Simulation summary

B$_{4}$MoRu$_{2}$ in Immm, constrained to the MoFe$_{2}$B$_{4}$ lattice
functional: LAK
near-Fermi-level density of states (DOS, window half-width ≈ 0.2 eV): 0.473 states/eV per atom

Ag$_{12}$In$_{3}$Sn in P4/mmm
functional: r2SCAN+D3(BJ)
near-Fermi-level density of states (DOS, window half-width ≈ 0.4 eV): 0.281 states/eV per atom

rock-salt indium(III) phosphide in Fm$\bar{3}$m, uniaxial [110] strain of +1.6%
functional: PET-OMAD-S (machine-learned potential)
V/N: 20.5 Å^3/atom
measured: unstrained InP (F-43m): volume 25.27 Å³/atom (diffraction)

AlMn$_{2}$Pt$_{3}$ in P4mm
functional: GGA-PBEsol
magnetic moment per atom: 1.19 μ_B/atom

AlIn$_{6}$P$_{5}$Sb$_{2}$ in R3m, -1.2% (0001) biaxial strain
functional: r²SCAN
strain along the (0001) plane normal: 0.677 %

Co$_{3}$Ni$_{4}$Pd in C2/m, under an applied pressure of 10 GPa
functional: BEEF-vdW
magnetic moment per atom: 0.98 μ_B/atom

URhSb in F-43m
functional: BEEF-vdW
Θ$_{D}$ (elastic): 212.6 K

B$_{2}$Nb$_{4}$PtSe in P$\bar{6}$m2
functional: MACE-MPA-0 (machine-learned potential)
Hill shear modulus: 60.84 GPa
Hill-averaged Young's modulus: 159.1 GPa
elastic constant C$_{11}$: 205.8 GPa
elastic constant C$_{12}$: 69.92 GPa
elastic constant C$_{13}$: 116.8 GPa
elastic constant C$_{33}$: 247.8 GPa

FeGa in Pm$\bar{3}$m
functional: rSCAN
V/N: 12.7 Å^3/atom
measured: FeGa (R-3m): volume 13.33 Å³/atom (diffraction)

C$_{24}$H$_{16}$ in P2$_{1}$
functional: rVV10
lowest zone-center optical phonon frequency (negative if imaginary): 23.26 1/cm

InMn$_{2}$Ti in P4/mmm
functional: GGA-PBEsol
remark: doubtful
ρ: 7.891 g/cm3
nearest-neighbor distance averaged over all atoms: 2.658 Å
cell length a: 4.173 Å
c lattice constant: 3.293 Å
average distance from the In site to its 8 nearest neighbors: 2.658 Å

Co$_{2}$RhSc$_{3}$ in I4/mmm, under an applied pressure of 4.5 GPa
functional: r²SCAN
cell length a: 4.434 Å
c lattice constant: 18.82 Å
ρ: 6.386 g/cm3
nearest-neighbor distance averaged over all atoms: 2.708 Å
shortest Co–neighbor distance in the first coordination shell: 2.696 Å
maximum first-shell bond length around cobalt: 2.727 Å